Calculated properties

Within GGA-PBE, Fe(OH)2 [P-3m1] is found to have a cell volume per atom of 9 Å³ per atom. Measurements on Fe(OH)2 (Cmcm) find a volume of 7.45 Å³/atom (diffraction).